First-principles data

With MEAM (force field), we obtain for D022 VNi$_3$ in #139 (at 3 GPa) an average volume per atom of 11.8 Å^3/atom. Experiment gives VNi3 (I4/mmm) at ambient pressure a volume of 11.14 Å³/atom (diffraction).

With PBE, we obtain for Al1 Ga2 In1 O6 in #8 (+1.5% biaxial strain in the (100) plane, other dimensions held) an average nearest-neighbor distance ⟨d$_{NN}$⟩ of 1.890 Å, a shortest In–neighbor distance in the first coordination shell of 2.149 Å and a maximum distance from In to its first-shell neighbors of 2.252 Å.

Calculations on Al1 Cr1 O5 Sr2 in #46 with PBE+U yield a magnetic moment of 0.00 μB per atom.

Calculations on Al1 Ga1 In1 Sb3 in #156 with PBE yield an average volume per atom of 32.2 Å^3/atom.

Calculations on tetragonal perovskite SRO in #140 with PBE yield an average volume per atom of 12.4 Å^3/atom. Experimentally, SrRuO3 (Pnma) has a volume of 12.08 Å³/atom (diffraction).

With HSE06@PBE, we obtain for Al3 Ga1 In2 N4 P2 in #1 (+2.4% biaxial strain in the (001) plane) a theoretical minimum direct energy gap of 1.985 eV.

With PBE, we obtain for Ag1 Cl6 K4 Na1 in #65 a lattice parameter a of 6.218 Å, a length of lattice vector b of 18.15 Å, a lattice constant c of 6.215 Å, a mass density of 2.368 g/cm^3, an average nearest-neighbor distance ⟨d$_{NN}$⟩ of 2.901 Å and a shortest Ag–neighbor distance in the first coordination shell of 2.724 Å.

With PBEsol, we obtain for Tl3TaSe4 in I-43m (on the lattice of Tl3VSe4) a lowest optical-branch frequency at the BZ center (negative for an imaginary mode) of 27.24 cm^-1, a one-third of the trace of the high-frequency dielectric tensor of 9.218, a n$_∞$ (orientational average) of 3.036 and a birefringence (n$_e$ − n$_o$) of 0.000.